Computed values

Compound & Space group & System & Theory & Remark & Result & expt. \\
\hline
cadmium manganite (CdMn$_2$O$_4$) & No. 88 & - & DFT-PBEsol & not the ground state & total magnetic moment per atom 1.14 Bohr magnetons per atom & - \\
double perovskite Cs2AgSbCl6 & Fm-3m & - & DFT-PBEsol & doubtful: it includes the strain energy of another functional's geometry & formation energy from the elements -1.33 eV per atom & - \\
InSc$_3$N$_4$ & No. 123 & - & PW91 & without LO-TO splitting & maximum zone-center phonon frequency (no LO-TO splitting) 603 cm^-1 & - \\
SnSi$_3$O$_8$ & No. 160 & fixed GeSi$_3$O$_8$ cell & DFT-PBEsol & - & mean nearest-neighbour (NN) spacing 1.590 Å; mean distance d$_{avg}$ of the 4 nearest atoms from the Sn site 1.831 Å & - \\
BiSb & F-43m & - & PBE+D3(BJ) & - & formation energy from the elements 0.37 eV per atom & - \\
HfSnSi2O8 & Immm & - & DFT-PBEsol & - & directionally averaged hole effective mass (harmonic mean) 1.533 mₑ & - \\
VCoS$_4$ & No. 65 & - & SevenNet-0 (machine-learned potential) & - & formation energy from the elements -0.44 eV per atom & - \\
PbCdCe$_3$Ca$_3$ & No. 166 & - & DFT-PBEsol & - & ρ$_{calc}$ 6.215 g/cm3; mean nearest-neighbour (NN) spacing 3.367 Å; a 6.734 Å; cell length c 17.56 Å; mean distance d$_{avg}$ of the 12 nearest atoms from the Ce site 3.440 Å & - \\
Zn$_4$MgS$_5$ & No. 160 & - & DFT-PBEsol & - & m$_e$* 0.18 mₑ & - \\
GdMn2 & F-43m & - & DFT-PBEsol & not the ground state & total magnetic moment per atom 0.77 Bohr magnetons per atom & GdMn2 (Fd-3m): saturation moment per atom 0.933 μB \\
wurtzite gallium nitride & No. 186 & - & DFT-PBEsol & without LO-TO splitting & maximum zone-center phonon frequency (no LO-TO splitting) 677 cm^-1 & highest zone-centre phonon 692 cm⁻¹ (300 K, inelastic x-ray scattering) \\
Ta$_5$ZrCN$_5$ & No. 156 & - & PET-MAD-S 1.6 (machine-learned potential) & - & single-crystal elastic constant C44 170.8 GPa; Poisson's ratio ν$_H$ in the Hill approximation 0.219; polycrystalline P-wave velocity 6.026 km s⁻¹; shear sound speed (polycrystalline) 3.616 km s⁻¹; Debye temperature Θ$_D$ from the average sound velocity 536.6 K & - \\